{"formula": "Ta₅Ti₂", "sg": "R3̄m", "case": "ε_[112̄0] = +2%, uniaxial", "xc": "PBEsol", "N(E) within ~0.2 eV of E_F [states/eV per atom]": 1.651, "E(ε) − E(0) [meV/atom]": 3.034, "stress along the uniaxial loading direction (positive for tension) [GPa]": 2.766}
{"formula": "CsKIn2Pb2", "sg": "P4mm", "xc": "TPSS", "remark": "doubtful: the k-mesh, or the interpolation on it, may be too coarse", "N(E) within ~0.2 eV of E_F [states/eV per atom]": 0.215}
{"formula": "Au₆PtAg", "sg": "I4/mmm", "xc": "OFR2", "N(E) within ~0.2 eV of E_F [states/eV per atom]": 0.308}
{"formula": "CuAg₇", "sg": "P4/mmm", "case": "+2% equibiaxial strain in (110), other strain components zero", "xc": "r²SCAN", "N(E) within ~0.2 eV of E_F [states/eV per atom]": 0.274, "E(ε) − E(0) [meV/atom]": 8.667, "mean in-plane stress (negative in compression) [GPa]": 3.984}
{"formula": "WSi", "sg": "P2₁3", "case": "ε_[111] = +4.5%, uniaxial", "xc": "TPSS", "N(E) within ~0.2 eV of E_F [states/eV per atom]": 0.611}
{"formula": "Ba2Pt3CuSn4", "sg": "P-4m2", "xc": "MS-PBEl", "N(E) within ~0.2 eV of E_F [states/eV per atom]": 0.488}
{"formula": "Rh₅Ta", "sg": "Cmmm", "case": "+1% equibiaxial strain in (010), other strain components zero", "xc": "r²SCAN", "N(E) within ~0.2 eV of E_F [states/eV per atom]": 0.761, "mean in-plane stress (negative in compression) [GPa]": 5.901}
{"formula": "ordered Ta₀.₇₅Nb₀.₂₅Ru", "sg": "I4/mmm", "xc": "vdW-DF3-opt2", "N(E) within ~0.2 eV of E_F [states/eV per atom]": 0.839}
{"formula": "Ni₂Ce₃B₂N₃", "sg": "I4/mmm", "case": "biaxial ε_∥ = -1%, (001) plane", "xc": "HISS", "N(E) within ~0.2 eV of E_F [states/eV per atom]": 0.482}
{"formula": "2H-WSSe", "xc": "LAK", "N(E) within ~0.2 eV of E_F [states/eV per atom]": 0.319}
{"formula": "Rh₂CoFe₅", "sg": "I4/mmm", "case": "-2.25% equibiaxial strain in (001), other strain components zero", "xc": "rMS-RPBEl", "N(E) within ~0.2 eV of E_F [states/eV per atom]": 0.496, "spin polarization near the Fermi level [%]": -52.54, "largest local spin magnetic moment μ_spin [μB]": 2.986}
{"formula": "Ni₃PdPt₂", "sg": "P3m1", "xc": "rMS-RPBEl", "N(E) within ~0.2 eV of E_F [states/eV per atom]": 0.872, "spin polarization near the Fermi level [%]": -57.21, "largest local spin magnetic moment μ_spin [μB]": 1.067}
{"formula": "MnGe", "sg": "Pm3̄m", "case": "in the MnSi lattice", "xc": "SCAN", "N(E) within ~0.2 eV of E_F [states/eV per atom]": 0.795, "average v_F [10⁵ m/s]": 3.375, "spin polarization near the Fermi level [%]": -77.21, "largest local spin magnetic moment μ_spin [μB]": 0.876, "measured": "unstrained MnGe (B20, P213): ordered moment = 1.81 μB (for Mn, neutron powder diffraction)"}
{"formula": "PtSnS₂Te₂", "sg": "P2/m", "case": "in the TiPtS₂Te₂ lattice", "xc": "rSCAN", "N(E) within ~0.2 eV of E_F [states/eV per atom]": 0.255}
{"formula": "Pt₃Ag₂IrMo₂", "sg": "Pmm2", "xc": "r²SCAN+rVV10+SOC", "N(E) within ~0.2 eV of E_F [states/eV per atom]": 0.876}
{"formula": "Al₈Nb", "sg": "I4/mmm", "xc": "r²SCAN+D3(BJ)", "N(E) within ~0.2 eV of E_F [states/eV per atom]": 0.524}
{"formula": "SnHfTeS₃", "case": "isolated sheet", "xc": "rev-vdW-DF2", "N(E) within ~0.2 eV of E_F [states/eV per atom]": 0.176}
{"formula": "Zn₄Au₄Ge", "sg": "I4/mmm", "xc": "r²SCAN", "N(E) within ~0.2 eV of E_F [states/eV per atom]": 0.271, "stiffness matrix element C11 [GPa]": 122.2, "stiffness matrix element C12 [GPa]": 130.3, "stiffness matrix element C13 [GPa]": 104.0, "stiffness matrix element C33 [GPa]": 131.8, "stiffness matrix element C44 [GPa]": -0.72}
{"formula": "PtRhScCd", "sg": "F4̄3m", "xc": "OFR2", "N(E) within ~0.2 eV of E_F [states/eV per atom]": 0.535, "average v_F [10⁵ m/s]": 3.941}
{"formula": "MgCuSe2", "sg": "P-6m2", "xc": "WC", "N(E) within ~0.2 eV of E_F [states/eV per atom]": 0.436, "average v_F [10⁵ m/s]": 3.828}
{"formula": "Al₅AgNi₂", "sg": "P2", "xc": "PBEsol", "N(E) within ~0.2 eV of E_F [states/eV per atom]": 0.330}
{"formula": "Fe₂YGe₂", "sg": "I4/mmm", "case": "+2.25% equibiaxial strain in (001), other strain components zero", "xc": "PBEsol", "N(E) within ~0.2 eV of E_F [states/eV per atom]": 0.987, "largest local spin magnetic moment μ_spin [μB]": 0.365, "local orbital moment on the most magnetic species [μB]": 0.011, "E(ε) − E(0) [meV/atom]": 13.79, "mean in-plane stress (negative in compression) [GPa]": 6.021}
{"formula": "La2Cu2Mg", "sg": "Immm", "xc": "r²SCAN", "N(E) within ~0.2 eV of E_F [states/eV per atom]": 0.743}
{"formula": "BiSn₆As", "sg": "R3m", "xc": "PBEsol", "N(E) within ~0.2 eV of E_F [states/eV per atom]": 0.435}
{"formula": "SnAg₄Te₄", "sg": "I4̄2m", "xc": "vdW-DF-C09", "N(E) within ~0.2 eV of E_F [states/eV per atom]": 0.521}
{"formula": "CuV₃N", "sg": "Pm3̄m", "xc": "HSE06", "N(E) within ~0.2 eV of E_F [states/eV per atom]": 0.603}
{"formula": "ordered CoRuGe₀.₅Si₀.₅", "sg": "P4mm", "case": "in the Co₂Ni₂GeSi lattice", "xc": "rev-vdW-DF2+SOC", "N(E) within ~0.2 eV of E_F [states/eV per atom]": 1.208}
{"formula": "BiFeBa₂O₆", "sg": "Fm3̄m", "xc": "MS-B86bl", "remark": "not the ground state", "N(E) within ~0.2 eV of E_F [states/eV per atom]": 0.056, "spin polarization near the Fermi level [%]": 74.88, "largest local spin magnetic moment μ_spin [μB]": 2.721}
{"formula": "Co₄RhRuSc₂C₂", "sg": "I4/mmm", "xc": "r²SCAN", "N(E) within ~0.2 eV of E_F [states/eV per atom]": 0.469, "spin polarization near the Fermi level [%]": 1.94, "largest local spin magnetic moment μ_spin [μB]": 1.263}
{"formula": "Zr₆Hf₂ON", "sg": "Fm3̄m", "case": "ε_[110] = -1%, uniaxial", "xc": "r²SCAN", "N(E) within ~0.2 eV of E_F [states/eV per atom]": 0.767, "E(ε) − E(0) [meV/atom]": 1.195, "stress along the uniaxial loading direction (positive for tension) [GPa]": -2.038}
{"formula": "Ti", "sg": "Fd3̄m", "xc": "revTPSS", "N(E) within ~0.2 eV of E_F [states/eV per atom]": 1.059, "spin polarization near the Fermi level [%]": -32.07, "largest local spin magnetic moment μ_spin [μB]": 0.951}
{"formula": "ZnCoTi₂", "sg": "P4/mmm", "xc": "PBEsol", "N(E) within ~0.2 eV of E_F [states/eV per atom]": 0.915, "average v_F [10⁵ m/s]": 2.587}